The (011) surface of BaZn2O3 [Immm] was studied in r²SCAN (remark: may be polar), where its surface energy equals 2.03 J/m2.
Experimentally, Li3P (P63/mmc) has a volume of 14.63 Å³/atom (167 K, diffraction). Within r²SCAN+rVV10, Li3P [Fm-3m, #225] is found to have a volume of 13.0 Å³/atom.